monoclinic Y2O3 (C2/m): theory against experiment

Bulk modulus: calculated: r²SCAN+rVV10 157 GPa; MACE-MPA-0 (machine-learned potential) 143.6 GPa; DFT (PBE) 142.4 GPa; DFT (r2SCAN) 154 GPa | lab: 159 GPa (powder, pressure-volume equation of state); 155 GPa (powder, pressure-volume equation of state)
Density: calculated: DFT (PBE) 5.369 g/cm³; DFT (PBEsol) 5.563 g/cm³; PBE0 5.49 g/cm³; r²SCAN+rVV10 5.5 g/cm³; r²SCANh 5.48 g/cm³; hybrid DFT (HSE06) 5.49 g/cm³; r²SCAN0 5.52 g/cm³; DFT (r2SCAN) 5.45 g/cm³ | lab: 5.43 g/cm³ (monoclinic); 5.41 g/cm³ (monoclinic, theoretical (X-ray) density)